[DFT-LDA] Al5InSb6 (space group Pm, monoclinic), under biaxial strain of +0.5% in the (001) plane: calculated band gap Eg = 0.93 eV
[r2SCAN meta-GGA] CdMgGe (space group F-43m, cubic): unit-cell edge length a = 6.414 angstrom, D_calc = 5.270 g/cm³, ⟨dNN⟩ = 2.777 angstrom, minimum first-shell coordination distance d_min of Cd = 2.777 angstrom, longest Cd bond length in the first coordination shell = 2.777 angstrom
[r²SCAN+rVV10] Pd2La3Ge2 (space group Immm, orthorhombic): heat of formation = -0.92 eV per atom
[DFT (PBEsol)] WZrCSi (space group R3m, rhombohedral): calculated band gap Eg = 0.00 eV
[rev-vdW-DF2] C2H6Cl5SeTa (space group Cmc2_1, orthorhombic), at 1 GPa: hole effective mass (harmonic mean over directions) = 4.804 mₑ
[r2SCAN meta-GGA] FeCo10Ni (space group Pmm2), at 5 GPa: mean density of states in a window of roughly ±0.4 eV centred on EF = 0.775 states/eV per atom, spin polarisation in the vicinity of the Fermi level = -65.94 %, highest spin magnetic moment among all atomic sites = 2.707 μ_B
[r²SCAN+SOC] NbBaS3 (space group Pm-3m, cubic): volume = 23.2 Å³/atom
[r2SCAN meta-GGA] Sc3BN4 (space group Imm2): volume = 12.4 Å³/atom
[HSE06+D3] TiS3 (space group P2_1/m, monoclinic), shear strain of +5.4% between the [100] and [010] directions: calculated band gap Eg = 0.86 eV; vs observed: unstrained TiS3 (P21/m): band gap 1.3 eV
[PET-OMat-S (machine-learned potential)] CdCuZn2Se4 (space group I-42m): min. optical phonon freq. at Γ (imag. as negative) = 57.63 1/cm
[PET-OMat-S (machine-learned potential)] NbLi3O4 (space group I-42m, tetragonal), in the Li3VO4 lattice: G_VRH = 32.58 GPa, isotropic Young's modulus in the Voigt–Reuss–Hill (VRH) scheme = 86.40 GPa, stiffness matrix element C11 = 108.9 GPa, stiffness matrix element C12 = 69.89 GPa, stiffness matrix element C13 = 71.03 GPa, stiffness matrix element C33 = 102.4 GPa
[r2SCAN meta-GGA] SnCr7 (space group Pm-3, cubic), in the Cr7Ge lattice: reflectivity at 589 nm = 67.92 %, optical constant n at 589 nm = 3.619, extinction coefficient at 589 nm = 4.878, optical constant n at 193 nm = 1.258, extinction coefficient at 193 nm = 2.545
[r2SCAN meta-GGA] CsCl-type LaSb (space group Pm-3m, cubic): heat of formation = -1.21 eV per atom; vs observed: LaSb (Fm-3m): formation enthalpy -261.1 kJ/mol (300 K, direct-reaction isoperibol calorimetry)
[r²SCAN+D3(BJ)] NaNbS2 (space group P-6m2), -2% biaxial strain in the (0001) plane: calculated smallest valence-to-conduction band gap at the same k-point = 1.796 eV
[r2SCAN meta-GGA] Pt2Ni3Al5 (space group P2/m), +2.4% uniaxial strain along [001]: volume = 12.9 Å³/atom
[MACE-MPA-0 (machine-learned potential)] Mn2Li3Au3 (space group Pmmm) (remark: not the ground state; without LO-TO splitting): highest-frequency Γ mode without LO–TO splitting = 371 1/cm